Simulation summary

| crystal | symmetry | system | method | remark | result | observed |
|---|---|---|---|---|---|---|
| monoclinic Sc5GaN6 | C2/m, no. 12 | under biaxial strain of +3% in the (001) plane | GGA-PBEsol | doubtful: the gap is so narrow that the bands may be inverted | me* 0.29 m₀ | - |
| Cs2AgCuBr6 | I4/mmm | +1% biaxial strain in the (001) plane | r²SCAN | - | εzz (z normal to the (001) plane) -0.423 % | - |
| tetragonal Mo2RhCo | P4/mmm, no. 123 | - | GGA-PBEsol | - | electronic density of states near the Fermi level (within about 0.2 eV) 0.567 states/eV per atom; mean Fermi speed 5.846 10⁵ m/s; GH 145.2 GPa; VRH Young's modulus 373.1 GPa; elastic stiffness constant C11 394.9 GPa; elastic stiffness constant C12 265.7 GPa | - |
| famatinite-type In3GaAs4 | - | uniaxial [001] strain of +1.5% | r²SCAN | - | calculated band gap 0.2 eV | unstrained In0.75Ga0.25As (alloy, F-43m): band gap = 0.57 eV (12 K, band-to-band photoluminescence peak) |
| tetragonal TaTiMoPd | P4mm, no. 99 | - | HSE06 | - | electronic density of states near the Fermi level (within about 0.2 eV) 0.486 states/eV per atom; mean Fermi speed 5.063 10⁵ m/s | - |
| orthorhombic C6H6N2O2 | Pna21, no. 33 | pressurized to 4 GPa | HSE06+D3 | - | mean atomic volume 8 Å³/atom | C6H6N2O2 (Pna21) at ambient pressure: volume = 9.22 Å³/atom (100 K, diffraction) |
| AsSI | P-1 | - | AK13 | - | me* 0.67 m₀ | - |
| tetragonal IrPtNi3Al5 | P4mm, no. 99 | under biaxial strain of +1.2% in the (001) plane | BLYP | - | electronic density of states near the Fermi level (within about 0.2 eV) 0.340 states/eV per atom | - |